Simulation summary

PET-OMat-S (machine-learned potential) gives Pt3CuAl2 (P3m1) a mean atomic volume of 15.0 Å³/atom. LDA gives SnGe2Se6 (C2/m) a mean atomic volume of 22.4 Å³/atom. PET-OMat-S (machine-learned potential) predicts that ZrRh2Ga (I4/mmm) has a mean atomic volume of 15.8 Å³/atom. MEAM (force field) predicts that nickel trialuminide (C2/m) (remark: doubtful: it relaxed to a cell whose proportions differ from the given one's by over 8%) has a mean atomic volume of 14.1 Å³/atom. PBEsol gives NbWRu6Si4 (I4/mmm) (under an applied pressure of 4 GPa) a mean atomic volume of 13.0 Å³/atom. PET-OMAD-S+D3(BJ) (machine-learned potential) predicts that ordered Al0.5Ga0.5N (R3m) (+0.8% (0001) biaxial strain) has a mean atomic volume of 10.9 Å³/atom. HSE06 predicts that TiFeTe (F-43m) has a mean atomic volume of 16.2 Å³/atom. r2SCAN gives La2NiPtZn (Cm) a mean atomic volume of 21.7 Å³/atom. rigid-ion Morse (force field) gives calcia a mean atomic volume of 13.6 Å³/atom. As measured, it has a volume of 13.97 Å³/atom (293 K, diffraction). HISS gives BaScGa (P4/nmm) a mean atomic volume of 31.1 Å³/atom. OFR2 gives Co2Si (Fm-3m) (+1% biaxial strain in the (001) plane) a mean atomic volume of 11.9 Å³/atom. When unstrained Co2Si (Pnma) is measured, the volume is 10.89 Å³/atom (diffraction). PBEsol predicts that SrCaAgSb (F-43m) has a mean atomic volume of 27.9 Å³/atom. vdW-DF-cx predicts that TaMoAu (Cmmm) has a mean atomic volume of 16.5 Å³/atom. HSE06 gives LiScNiSi (F-43m) (+1.2% (001) biaxial strain) a mean atomic volume of 13.3 Å³/atom. r2SCAN+D3(BJ) gives MgNbVO2F8 (Cm) a mean atomic volume of 14.7 Å³/atom. r2SCAN-L predicts that Ag2In (Cmcm) has a mean atomic volume of 19.4 Å³/atom. PBEsol gives BaMg (Pmma) a mean atomic volume of 39.3 Å³/atom. OFR2 gives Y2RuMg (P4/mmm) a mean atomic volume of 23.5 Å³/atom. r2SCANh predicts that CuAgCoBr4 (I-4) has a mean atomic volume of 28.0 Å³/atom. WC gives AgGaSe2 (P-4m2) (+2.4% uniaxial strain along [110]) a mean atomic volume of 24.6 Å³/atom. Measurements on unstrained AgGaSe2 (I-42d) find a volume of 24.26 Å³/atom (diffraction). MACE-MPA-0 (machine-learned potential) predicts that Hf4CoSi (I422) has a mean atomic volume of 18.2 Å³/atom. PET-OMat-S (machine-learned potential) gives Pt3Sn2Pb (R32) a mean atomic volume of 21.6 Å³/atom. SevenNet-0 (machine-learned potential) gives Au2AgCu (Immm) a mean atomic volume of 16.6 Å³/atom. PBEsol predicts that BeSnSSe (P3m1) has a mean atomic volume of 23.6 Å³/atom.